Simulation summary

compound	symmetry	system	functional	remark	result	expt.
MgCd2HgSe4	Pmm2	+1.5% axial strain in the [010] direction	DFT (PBE)	doubtful	hole conductivity effective mass (directional harmonic mean) 0.177 m₀	-
Gd2GaAlO6	Cm	-	MACE-MPA-0 (machine-learned potential)	-	modulus of rigidity (Hill average) 58.79 GPa; isotropic Young's modulus in the Voigt–Reuss–Hill (VRH) scheme 154.7 GPa	-
delafossite LaCuO2	-	ε_biax = -1.5% in the (0001) plane	DFT (PBE)	-	average volume per atom 18.0 Å3/atom	unstrained LaCuO2 (R-3m): volume 18.10 Å³/atom (diffraction)
ScGaO3	Cm	ε_biax = -2.4% in the (010) plane	CHGNet 0.3.0 (machine-learned potential)	-	energy difference ΔE with respect to the unstrained lattice 10.08 meV atom⁻¹; mean in-plane normal stress in the tension-positive convention -6.200 GPa	-
YFe4Al8	I4/mmm	-1.6% biaxial strain in the (001) plane	DFT (PBEsol)	-	average volume per atom 13.8 Å3/atom	-
PtGeSSe	P4mm	-	DFT (PBEsol)	-	E_form -0.10 eV/atom	-
rocksalt lanthanum arsenide	-	-	DFT (PBEsol)	-	ρ_calc 6.224 g cm⁻³; mean nearest-neighbor separation 3.055 Å; lattice parameter a 6.111 Å; average nearest-neighbor distance at the 6-coordinate As site 3.055 Å	a = 6.137 Å (NaCl type)
PbBi	P4/mmm	-	PET-OMAD-S (machine-learned potential)	-	elastic stiffness coefficient c44 14.54 GPa; Poisson's ratio (Hill) 0.412; speed of sound (longitudinal, polycrystalline) 2.334 km/s; transverse wave speed cT in a polycrystalline solid 0.904 km/s; Debye temperature from elastic wave velocities 97.99 K	-
ordered SnS0.5Se0.5	R-3m	R-3m chemical order, 50% hetero-pairs	DFT (PBE)	-	average volume per atom 26.7 Å3/atom	-
HfSnSe4	I41/a	-	DFT (PBE)	-	total-energy difference E − E_R-3m -43.71 meV atom⁻¹	-
rutile-type manganese difluoride	-	-	r2SCAN meta-GGA	-	average volume per atom 13.0 Å3/atom	volume 13.10 Å³/atom (diffraction)
ruthenium diselenide	Pnnm	-1.6% axial strain in the [010] direction	CHGNet 0.3.0 (machine-learned potential)	-	average volume per atom 18.9 Å3/atom	unstrained RuSe2 (Pa-3): volume 17.41 Å³/atom (diffraction)
CaSn2ZnSe4	P4mm	1 GPa	WC	-	mean density of states in a window of roughly ±0.2 eV centred on EF 0.212 states/eV per atom	-
nickel(II) selenide	P63mc	-	rev-vdW-DF2	-	average volume per atom 18.6 Å3/atom	NiSe (P63/mmc): volume 15.51 Å³/atom (diffraction)
ordered Sn0.2Si0.8	R3m	-	PET-OMat-S (machine-learned potential)	-	average volume per atom 23.2 Å3/atom	-
YIn4N5	Immm	-	DFT (PBE)	-	ρ_calc 7.683 g cm⁻³; mean nearest-neighbor separation 2.344 Å; lattice parameter a 3.358 Å; lattice constant b 4.792 Å; unit-cell parameter c 16.61 Å; average nearest-neighbor distance at the 6-coordinate In site 2.368 Å	-
K2PtCl6-type rubidium hexachlorotitanate	-	-	r2SCAN meta-GGA	-	E_form -2.12 eV/atom	formation enthalpy -1767 kJ/mol
lonsdaleite (carbon)	P63/mmc	ε_biax = +1.6% in the (0001) plane	DFT (PBE)	-	hole conductivity effective mass (directional harmonic mean) 0.459 m₀; energy difference ΔE with respect to the unstrained lattice 11.00 meV atom⁻¹; mean in-plane normal stress in the tension-positive convention 19.02 GPa	unstrained C (diamond, Fd-3m): hole mass 0.75 m_e (298 K)
aluminium tantalate	Cmc21	-	DFT (PBEsol)	-	average volume per atom 11.9 Å3/atom	AlTaO4 (C2/m): volume 11.73 Å³/atom (diffraction)
ordered CdS0.5Se0.5	P3m1	-	DFT (PBEsol)	-	ρ_calc 5.307 g cm⁻³; mean nearest-neighbor separation 2.548 Å; lattice parameter a 4.204 Å; unit-cell parameter c 6.866 Å; average nearest-neighbor distance at the 4-coordinate Cd site 2.576 Å	-
SnCd3Se2Te2	C2/m	-	MACE-MPA-0 (machine-learned potential)	-	E_form -0.39 eV/atom	-
SrAl2TiO6	R32	-	LAK	-	electron effective mass 1.29 m₀	-
Ge5SnN8	I-4	-	r2SCAN meta-GGA	doubtful	hole conductivity effective mass (directional harmonic mean) 1.555 m₀	-
YAg3C	Pm-3m	lattice fixed to that of ScAg3C	DFT-LDA	-	mean density of states in a window of roughly ±0.2 eV centred on EF 0.699 states/eV per atom	-
tungsten disulphide	-	nanosheet	HSE06 hybrid DFT	-	valence band maximum below the vacuum level 6.21 eV	-
SrLaFeTiO6	F-43m	-	r2SCAN meta-GGA	-	maximum local spin moment 4.096 μ_B	-
ZnSn2GeO4	Cm	-	rev-vdW-DF2	-	hole conductivity effective mass (directional harmonic mean) 2.456 m₀	-
CsCNS	Pnma	ε_biax = +0.5% in the (001) plane	DFT (PBEsol)	-	lattice parameter a 7.971 Å; lattice constant b 6.263 Å; unit-cell parameter c 8.225 Å; ρ_calc 3.090 g cm⁻³; mean nearest-neighbor separation 1.784 Å; shortest bond length from Cs to its first coordination sphere 3.123 Å	CsCNS (Pnma): a = 7.978, b = 6.332, c = 8.332 Å (diffraction, on the paper's own axes); unstrained CsCNS (orthorhombic, Pnma): density 2.98 g/cm³
MoW2S3Se3	-	nanosheet	r2SCAN meta-GGA	doubtful	electron affinity χ 4.26 eV	-
delta′-niobium mononitride	P63/mmc	+3% axial strain in the [0001] direction	DFT (PBE)	-	average volume per atom 11.0 Å3/atom	unstrained NbN (P63/mmc): volume 10.55 Å³/atom (diffraction)
fcc calcium	Fm-3m	-	PET-MAD-S 1.6 (machine-learned potential)	-	average volume per atom 43.1 Å3/atom	volume 43.34 Å³/atom (diffraction)
SnZnS2	P-6m2	-	rVV10	without LO-TO splitting	maximum zone-center phonon frequency (no LO-TO splitting) 347 cm^-1	-